Simulation summary

According to r2SCAN, Ru2Al3 in I4/mmm (+1.5% uniaxial strain along [100]) has a cell length c of 14.20 angstrom, a ρ_calc of 6.910 g/cm³, a mean nearest-neighbor separation of 2.548 angstrom, a minimum first-shell distance around Ru of 2.521 angstrom, a longest Ru–neighbour distance in the first coordination sphere of 3.124 angstrom and a mean transverse normal strain of -0.395 %.
At the HSE06 level, NiAs-type magnesium telluride (+2% [11-20] uniaxial strain) shows a cell length c of 6.809 angstrom, a ρ_calc of 4.803 g/cm³, a mean nearest-neighbor separation of 2.948 angstrom, a minimum first-shell distance around Te of 2.948 angstrom, a longest Te–neighbour distance in the first coordination sphere of 2.985 angstrom and a mean transverse normal strain of -0.557 %. Experiment gives unstrained MgTe (wurtzite, P63mc) a density of 3.85 g/cm³.
At the PBEsol level, Ni2 Np1 Si2 in I4/mmm, tetragonal (+1.5% (110) biaxial strain) (remark: doubtful) shows a cell length c of 9.762 angstrom, a ρ_calc of 9.336 g/cm³ and a minimum first-shell distance around Si of 2.295 angstrom. In experiments on unstrained Ni2 Np1 Si2 (ThCr2Si2 type, I4/mmm), a = 3.935, c = 9.466 Å.
According to r2SCAN, Se4 V5 in I4/m, tetragonal (+3% [100] uniaxial strain) has a cell length c of 3.323 angstrom, a ρ_calc of 6.534 g/cm³, a mean nearest-neighbor separation of 2.498 angstrom, a minimum first-shell distance around Se of 2.467 angstrom, a longest Se–neighbour distance in the first coordination sphere of 2.665 angstrom and a mean transverse normal strain of -0.977 %.
According to r2SCAN, C3 In4 in R-3m, rhombohedral (+3% [11-20] uniaxial strain) has a cell length c of 29.16 angstrom, a ρ_calc of 6.830 g/cm³, a mean nearest-neighbor separation of 2.237 angstrom, a minimum first-shell distance around C of 2.204 angstrom, a longest C–neighbour distance in the first coordination sphere of 2.496 angstrom and a mean transverse normal strain of -0.871 %.
At the r2SCAN level, Co1 Cu6 Nb2 Ti1 in P4mm, tetragonal (remark: doubtful) shows a cell length c of 15.29 angstrom.
At the r2SCAN level, Ca2Co2O5 in P4/mmm (remark: not the ground state; doubtful) shows a cell length c of 7.345 angstrom.
At the r2SCAN level, Ag1 In3 Ni8 in R3m, rhombohedral (+1.5% (10-10) biaxial strain) shows a cell length c of 24.05 angstrom, a ρ_calc of 9.451 g/cm³, a mean nearest-neighbor separation of 2.521 angstrom, a minimum first-shell distance around Ni of 2.384 angstrom, a longest Ni–neighbour distance in the first coordination sphere of 2.472 angstrom and an out-of-plane strain ε⊥ for the (10-10) orientation of -1.709 %.
According to r2SCAN, cobalt distannide (CoSn2) in I4/mcm, tetragonal (+1% [100] uniaxial strain) has a cell length c of 5.419 angstrom, a ρ_calc of 9.037 g/cm³, a mean nearest-neighbor separation of 2.713 angstrom, a minimum first-shell distance around Sn of 2.715 angstrom, a longest Sn–neighbour distance in the first coordination sphere of 3.444 angstrom and a mean transverse normal strain of -0.210 %. When unstrained CoSn2 (tetragonal, I4/mcm) is measured, a = 6.361, c = 5.45 Å.
According to r2SCAN, Ba1 Cl1 O6 Rh1 in P312, trigonal has a cell length c of 5.754 angstrom.
At the HSE06 level, ordered MgGa0.5Al1.5O4 in R3m, rhombohedral (+1.2% (10-10) biaxial strain) shows a cell length c of 14.32 angstrom, a ρ_calc of 4.000 g/cm³, a mean nearest-neighbor separation of 1.892 angstrom, a minimum first-shell distance around Mg of 1.925 angstrom, a longest Mg–neighbour distance in the first coordination sphere of 2.057 angstrom and an out-of-plane strain ε⊥ for the (10-10) orientation of -0.769 %.
According to r2SCAN, Al1 La1 O6 Sc1 Y1 in R3, rhombohedral (-1.5% [11-20] uniaxial strain) has a cell length c of 13.68 angstrom, a ρ_calc of 5.326 g/cm³, a mean nearest-neighbor separation of 2.014 angstrom, a minimum first-shell distance around La of 2.297 angstrom, a longest La–neighbour distance in the first coordination sphere of 2.318 angstrom and a mean transverse normal strain of 0.458 %.
At the r2SCAN level, Fe3Ni2 in P4/mmm (-0.8% uniaxial strain along [100]) shows a cell length c of 18.12 angstrom, a ρ_calc of 8.382 g/cm³, a mean nearest-neighbor separation of 2.486 angstrom, a minimum first-shell distance around Fe of 2.486 angstrom, a longest Fe–neighbour distance in the first coordination sphere of 2.633 angstrom and a mean transverse normal strain of 0.219 %.
At the HSE06 level, Ca4Bi2O in I4/mmm (+1% uniaxial strain along [100]) shows a cell length c of 16.51 angstrom, a ρ_calc of 5.266 g/cm³, a mean nearest-neighbor separation of 2.715 angstrom, a minimum first-shell distance around Ca of 2.368 angstrom, a longest Ca–neighbour distance in the first coordination sphere of 2.693 angstrom and a mean transverse normal strain of -0.205 %. When unstrained Ca4Bi2O (I4/mmm) is measured, c = 16.505 Å.
According to PBEsol, A-type gadolinium sesquioxide (+0.5% (10-10) biaxial strain) has a cell length c of 5.863 angstrom, a ρ_calc of 8.642 g/cm³, a mean nearest-neighbor separation of 2.295 angstrom, a minimum first-shell distance around O of 2.229 angstrom, a longest O–neighbour distance in the first coordination sphere of 2.599 angstrom and an out-of-plane strain ε⊥ for the (10-10) orientation of -0.593 %. When unstrained Gd2O3 (body-centred cubic, Ia-3) is measured, the density is 7.407 g/cm³ (288 K).
At the r2SCAN+D3(BJ) level, C4H11NO2 in P21/c (at 4.5 GPa) (remark: doubtful: two programs disagree under rVV10) shows a cell length c of 10.01 angstrom.
At the PBEsol level, ordered Cs0.5Rb0.5Br0.5I0.5 in P4/mmm, tetragonal (-1% [100] uniaxial strain) shows a cell length c of 7.203 angstrom, a ρ_calc of 3.646 g/cm³, a mean nearest-neighbor separation of 3.602 angstrom, a minimum first-shell distance around Cs of 3.602 angstrom, a longest Cs–neighbour distance in the first coordination sphere of 3.667 angstrom and a mean transverse normal strain of 0.369 %.
At the PBEsol level, Ag3 Co1 Ni4 in P4mm, tetragonal (+1.5% (100) biaxial strain) shows a cell length c of 7.378 angstrom, a ρ_calc of 9.935 g/cm³, a mean nearest-neighbor separation of 2.480 angstrom, a minimum first-shell distance around Ag of 2.588 angstrom, a longest Ag–neighbour distance in the first coordination sphere of 2.914 angstrom and an out-of-plane strain ε⊥ for the (100) orientation of -1.887 %.
At the HSE06 level, beta-cristobalite silicon(IV) oxide in I-42d, tetragonal (+2.4% (100) biaxial strain) shows a cell length c of 7.512 angstrom, a ρ_calc of 2.028 g/cm³, a mean nearest-neighbor separation of 1.610 angstrom, a minimum first-shell distance around O of 1.608 angstrom, a longest O–neighbour distance in the first coordination sphere of 1.613 angstrom and an out-of-plane strain ε⊥ for the (100) orientation of 0.911 %. When unstrained SiO2 (amorphous, quartz glass) is measured, the density is 2210 kg/m³, or 2.21 g/cm³ (293 K). When unstrained SiO2 (β-cristobalite, I-42d) is measured, a = 5.07, c = 7.17 Å.
According to PBEsol, YFe2Ge2 in I4/mmm (+2.25% biaxial strain in the (001) plane) (remark: doubtful) has a cell length c of 9.632 angstrom and an out-of-plane strain ε⊥ for the (001) orientation of -2.879 %. Measurements on unstrained YFe2Ge2 (I4/mmm) find a = 3.966, c = 10.43 Å (polycrystal, powder X-ray diffraction).
According to r2SCAN, Ge4 Ir1 Ni4 Pd1 Si2 in I4mm, tetragonal (+0.8% (100) biaxial strain) has a cell length c of 11.54 angstrom, a ρ_calc of 8.768 g/cm³, a mean nearest-neighbor separation of 2.374 angstrom, a minimum first-shell distance around Si of 2.307 angstrom, a longest Si–neighbour distance in the first coordination sphere of 2.718 angstrom and an out-of-plane strain ε⊥ for the (100) orientation of -0.836 %.
At the HSE06 level, CdSe in P42/mnm (+3% biaxial strain in the (100) plane) shows a cell length c of 4.500 angstrom, a ρ_calc of 5.148 g/cm³, a mean nearest-neighbor separation of 2.666 angstrom, a minimum first-shell distance around Cd of 2.666 angstrom, a longest Cd–neighbour distance in the first coordination sphere of 2.733 angstrom and an out-of-plane strain ε⊥ for the (100) orientation of -4.697 %. Measurements on unstrained CdSe (hexagonal, P63mc) find a density of 5.68 g/cm³ (single crystal, 293 K).
According to r2SCAN, Hf2 Pd12 Sc1 Ti1 in I4/mmm, tetragonal (-1% [100] uniaxial strain) has a cell length c of 15.89 angstrom, a ρ_calc of 11.62 g/cm³, a mean nearest-neighbor separation of 2.758 angstrom, a minimum first-shell distance around Hf of 2.771 angstrom, a longest Hf–neighbour distance in the first coordination sphere of 2.817 angstrom and a mean transverse normal strain of 0.286 %.
At the r2SCAN level, wurtzite cadmium(II) telluride (+1.6% (10-10) biaxial strain) shows a cell length c of 7.719 angstrom, a ρ_calc of 5.558 g/cm³, a mean nearest-neighbor separation of 2.845 angstrom, a minimum first-shell distance around Cd of 2.845 angstrom, a longest Cd–neighbour distance in the first coordination sphere of 2.867 angstrom and an out-of-plane strain ε⊥ for the (10-10) orientation of -1.577 %. In experiments on unstrained CdTe (P63mc), a = 4.57, c = 7.47 Å. In experiments on unstrained CdTe (wurtzite, P63mc), the density is 5.9 g/cm³ (300 K).
At the PBEsol level, CaRhCoP2 in I-4m2 (-0.75% biaxial strain in the (100) plane) shows a cell length c of 9.477 angstrom, a ρ_calc of 6.114 g/cm³, a mean nearest-neighbor separation of 2.424 angstrom, a minimum first-shell distance around Ca of 2.975 angstrom, a longest Ca–neighbour distance in the first coordination sphere of 3.075 angstrom and an out-of-plane strain ε⊥ for the (100) orientation of 0.508 %.
At the r2SCAN level, Pb4 S4 Sn1 Te1 in I4mm, tetragonal (-0.5% [100] uniaxial strain) shows a cell length c of 32.00 angstrom, a ρ_calc of 6.935 g/cm³, a mean nearest-neighbor separation of 2.833 angstrom, a minimum first-shell distance around Te of 3.148 angstrom, a longest Te–neighbour distance in the first coordination sphere of 3.208 angstrom and a mean transverse normal strain of 0.167 %.
At the r2SCAN level, Au1 C2 Ge1 Mo4 in P-6m2, hexagonal (-2.4% [11-20] uniaxial strain) shows a cell length c of 13.00 angstrom, a ρ_calc of 10.41 g/cm³, a mean nearest-neighbor separation of 2.264 angstrom, a minimum first-shell distance around Au of 2.907 angstrom, a longest Au–neighbour distance in the first coordination sphere of 3.120 angstrom and a mean transverse normal strain of 0.778 %.
According to r2SCAN, Au4 Ge1 in P4/nbm, tetragonal has a cell length c of 5.960 angstrom, a ρ_calc of 15.31 g/cm³ and a mean nearest-neighbor separation of 2.670 angstrom.
At the HSE06 level, Hg2 Mg1 Te6 Zn3 in P3m1, trigonal (-2.4% (10-10) biaxial strain) shows a cell length c of 21.56 angstrom, a ρ_calc of 6.188 g/cm³, a mean nearest-neighbor separation of 2.684 angstrom, a minimum first-shell distance around Hg of 2.777 angstrom, a longest Hg–neighbour distance in the first coordination sphere of 2.789 angstrom and an out-of-plane strain ε⊥ for the (10-10) orientation of 2.193 %.
At the PBEsol level, LiTaF6 in P42/mcm (remark: doubtful) shows a cell length c of 8.870 angstrom and a mean distance between the lithium site and the 4 closest atoms of 2.132 angstrom.
According to r2SCAN, N3 Nb2 V1 in R32, rhombohedral (+0.8% [1-100] uniaxial strain) has a cell length c of 8.401 angstrom, a ρ_calc of 7.569 g/cm³, a mean nearest-neighbor separation of 2.166 angstrom, a minimum first-shell distance around V of 2.172 angstrom, a longest V–neighbour distance in the first coordination sphere of 2.184 angstrom and a mean transverse normal strain of -0.178 %.
According to PBEsol, Ag6 In1 Sn2 in C2/m, monoclinic (remark: doubtful) has a cell length c of 9.189 angstrom.